Computed values

* HfSSe [P2/m], +0.5% uniaxial strain along [001]: GLLB-SC calculated smallest valence-to-conduction band gap at the same k-point 1.372 eV
* Ge₃C [Cm, No. 8]: PET-OMat-S (machine-learned potential) Voigt–Reuss–Hill shear modulus 54.00 GPa, E_Hill 133.7 GPa, isotropic Poisson ratio (VRH) 0.238, speed of sound (longitudinal, polycrystalline) 5.363 km/s, transverse elastic wave velocity in the polycrystal 3.146 km/s, elastic-constant Debye temperature TD 400.0 K
* tantalum (Ta) [Im-3m, No. 229], at p = 2 GPa: DFT-r2SCAN bulk modulus 211 GPa [experiment: Ta (bcc, Im-3m) at ambient pressure: bulk modulus 194 GPa (ultrasonic)]
* PbBi [Pm-3m]: rSCAN (remark: doubtful) energy difference ΔE with respect to the Cmmm phase 4.98 meV/atom
* Cu₂Zn [I4/mmm, No. 139]: DFT-PBE density of states within about 0.2 eV of the Fermi energy 0.299 states/eV per atom, mean magnitude of the group velocity on the Fermi surface 10.88 10⁵ m/s
* Sn₂CdO₅ [Cmcm, No. 63], -3% (001) biaxial strain: DFT-PBE a-axis lattice constant 3.860 Å, unit-cell edge length b 10.53 Å, unit-cell edge length c 11.16 Å, mass density 6.292 g/cm^3, average nearest-neighbour interatomic distance 2.043 Å, minimum first-shell distance around Cd 2.147 Å
* SrCaTiFeO6 [F-43m]: DFT-PBE total magnetic moment per atom 0.20 Bohr magnetons per atom
* BiLiOS [P4/nmm]: PBE+D3(BJ) bulk modulus 74 GPa
* ZnCd₆S₇ [Cm, No. 8]: PET-OMAD-S (machine-learned potential) cell volume per atom 23.9 Å3/atom
* TlLuSSe [R3m, No. 160]: DFT-r2SCAN effective mass of electrons 0.87 m₀
* γ-Ge3N4 [Fd-3m], +3% uniaxial strain along [001], other dimensions held: DFT-PBEsol average nearest-neighbour interatomic distance 1.948 Å, minimum first-shell distance around N 1.927 Å, longest N bond length in the first coordination shell 2.041 Å
* 2H-cuprous aluminate: PET-OMAD-S (machine-learned potential) cell volume per atom 9.9 Å3/atom [experiment: volume 9.99 Å³/atom (diffraction)]
* Pb₄Pt [P4/nbm, No. 125]: SCAN calculated Eg 0.00 eV [experiment: band gap 0 eV (tetragonal, related to C16, a metal, no gap)]
* La₂MgGe₂ [P4/mbm, No. 127]: DFT-PBEsol density of states within about 0.2 eV of the Fermi energy 0.380 states/eV per atom
* TiVO4 [I-4m2]: MACE-MPA-0 (machine-learned potential) wavenumber of the lowest-lying optical phonon at the Brillouin zone centre (negative if imaginary) 26.62 1/cm
* ordered KO₃Br₀.₅Cl₀.₅ [R3m, No. 160], +3.6% strain applied along the [1-100] axis: DFT-PBEsol harmonic mean of the directional hole effective masses 2.348 m₀, strain energy per atom 1.874 meV/atom, σ (uniaxial, tension positive) 0.943 GPa
* ScInAl2N4 [Ama2]: DFT-PBE mass density 4.366 g/cm^3, average nearest-neighbour interatomic distance 1.961 Å, a-axis lattice constant 6.639 Å, unit-cell edge length b 6.697 Å, unit-cell edge length c 9.229 Å
* ordered CoNiGe₀.₅Si₁.₅ [Pm, No. 6]: SevenNet-l3i5 (machine-learned potential) (remark: doubtful: it relaxed to a cell whose proportions differ from the given one's by over 8%) wavenumber of the lowest-lying optical phonon at the Brillouin zone centre (negative if imaginary) 135.0 1/cm
* Ni₂FeMn [I-4m2, No. 119], +1.5% [100] uniaxial strain, lateral dimensions fixed: MEAM (force field) (remark: not the ground state) strain energy per atom 1.738 meV/atom, σ (uniaxial, tension positive) 3.169 GPa
* InCuGdO₄ [I4mm, No. 107]: DFT-PBEsol calculated Eg 0.00 eV
* ordered Sn₀.₅Ge₀.₅O₂ [Cmmm, No. 65], +1% (001) biaxial strain: DFT-PBEsol (remark: doubtful) ε(0) 14.0
* zirconium germanate (ZrGeO₄) [I-4m2, No. 119], at p = 6 GPa: HSE06@PBE calculated Eg 4.93 eV
* ordered TaSi₀.₅Ge₀.₅ [Pmmm, No. 47], at p = 6 GPa: PBE+SOC density of states within about 0.2 eV of the Fermi energy 0.426 states/eV per atom, mean magnitude of the group velocity on the Fermi surface 7.619 10⁵ m/s
* TaHfSi₂ [R-3m, No. 166]: DFT-PBE (remark: doubtful: it includes the strain energy of another functional's geometry) formation enthalpy -0.32 eV per atom
* Zr2Rh4AlSb [R-3m], +1% biaxial strain in the (0001) plane: DFT-r2SCAN a-axis lattice constant 4.530 Å, unit-cell edge length c 22.50 Å, mass density 9.255 g/cm^3, average nearest-neighbour interatomic distance 2.635 Å, minimum first-shell distance around Sb 2.894 Å, longest Sb bond length in the first coordination shell 3.237 Å
* ZnHf₄Si [I422, No. 97], +1% strain applied along the [110] axis: DFT-PBE cell volume per atom 19.3 Å3/atom
* PtK₂C₂ [P-3m1, No. 164], +2% (0001) biaxial strain, out-of-plane dimension fixed: DFT-PBE average nearest-neighbour interatomic distance 2.147 Å, minimum first-shell distance around Pt 1.973 Å, longest Pt bond length in the first coordination shell 1.973 Å
* AlGaCO [R3m]: DFT-PBEsol wavenumber of the lowest-lying optical phonon at the Brillouin zone centre (negative if imaginary) 143.7 1/cm
* KCu3O2 [R-3m], on the lattice of AgCu3O2: DFT-PBEsol one-third of the trace of the high-frequency dielectric tensor 5.699, zero-frequency electronic refractive index (directional average) 2.387, Δn (ne − no) -0.078
* NiPtCo₂Fe₂ [Amm2, No. 38], -2% (001) biaxial strain: EAM (force field) cell volume per atom 11.4 Å3/atom
* Ru4IrNi3 [Fmm2], -3% biaxial strain in the (010) plane, other dimensions held: DFT-PBEsol calculated Eg 0.00 eV
* Sr₂BaP₂O₈ [R-3m, No. 166], +4.5% (0001) biaxial strain, out-of-plane dimension fixed: HSE06@PBE calculated smallest valence-to-conduction band gap at the same k-point 6.577 eV